First-principles data

AgCuZnSiSe4 [I-4] by PET-OMat-S (machine-learned potential) → lowest zone-center optical phonon frequency (negative if imaginary) 41.07 1/cm, average lattice thermal conductivity at 300 K 1.256 W m⁻¹ K⁻¹, κ_lat ⊥ c at 300 K 1.245 W m⁻¹ K⁻¹, c-axis lattice thermal conductivity at 300 K 1.278 W m⁻¹ K⁻¹, average lattice thermal conductivity of the isotopically pure crystal at 300 K 1.262 W m⁻¹ K⁻¹
Li₂LuBiTe₄ [P2/m] by HSE06 hybrid DFT → atomic volume 28.6 Å³/atom
NbRuIrCo [Pmmm], (001) biaxial strain, ε = +0.8% by rMS-RPBEl → atomic volume 13.8 Å³/atom
GaGeO₃ [P3̄1m] by GGA-PBEsol → static dielectric constant κ 9.4
HfAg [Pmma] by HSE03+SOC → density of states N(E) averaged over approximately EF ± 0.2 eV 0.867 states/eV per atom, average Fermi velocity 3.857 10⁵ m/s
TiTe₄ [P4/mcc] by PET-OMAD-S (machine-learned potential) → elastic constant C44 14.06 GPa, VRH Poisson's ratio 0.220, longitudinal wave speed cL in a polycrystal 3.211 km/s, shear sound speed (polycrystalline) 1.924 km/s, Debye temperature from elastic constants 207.6 K
Fe₂Ni₃ [I4/mmm] by GGA-PBEsol (remark: without LO-TO splitting) → ω_max(Γ) 300 1/cm
MnRu₄Ga₃ [R3̄m] by HSE06 hybrid DFT (remark: not the ground state) → magnetic moment 0.29 μB per atom
Sn₂PtSe₆ [P3̄1m] by r²SCAN+rVV10 → CBM effective mass 0.49 m0
carbon [Fd3̄m], uniaxial strain ∥ [110]: -0.5% by DD-RSH-CAM → calculated minimum direct energy gap 7.580 eV; vs lab value: unstrained C (Fd-3m): smallest direct gap 7.3 eV (ultraviolet reflectance with Kramers-Kronig analysis)
HfSeS [P3m1], 1:1 superlattice by rev-vdW-DF2 → average lattice thermal conductivity at 300 K 10.23 W m⁻¹ K⁻¹, κ_lat ⊥ c at 300 K 13.95 W m⁻¹ K⁻¹, average lattice thermal conductivity of the isotopically pure crystal at 300 K 10.33 W m⁻¹ K⁻¹
NiPb₄ [Fmmm] by PET-OMat-S (machine-learned potential) → atomic volume 28.5 Å³/atom